At the MS2 level, cubic TiTa₃C₄ (Pm-3m) shows a formation energy per atom of -0.71 eV atom⁻¹. At the HSE06+D3(BJ) level, p-chloranil (C₆Cl₄O₂) shows an atomic volume of 17.0 Å3/atom. As measured, it has a volume of 16.71 Å³/atom (123 K, diffraction).